compound; symmetry; experiment; functional; average volume per atom [Å³ per atom]
SrCa₃O₄; No. 12; -; r²SCAN; 14.6
La₂Pt₈As; No. 38; -; r²SCAN; 19.0
stannite Cu₂FeSnTe₄; -; -; r²SCAN; 28.5
η2-CuAl; -; volume 14.03 Å³/atom (diffraction); r²SCAN; 13.7
CuHg2AlSe4; I-4; -; r²SCANh; 25.1
Sr₃SbBO₃; No. 194; -; r²SCAN; 21.1
polar orthorhombic ZrO₂; -; volume 11.28 Å³/atom (diffraction); r²SCAN+rVV10; 11.3
VTe₂; No. 12; volume 24.47 Å³/atom (diffraction); r²SCAN+rVV10; 25.9
GaAlP2; P-4m2; -; B3LYP; 21.1
wurtzite-derived Zn₂PN₃; -; -; HSEsol; 10.2
TiTcSn₄; No. 140; -; r²SCAN; 21.2
BaInAlTe4; P4/nbm; -; r²SCAN; 38.2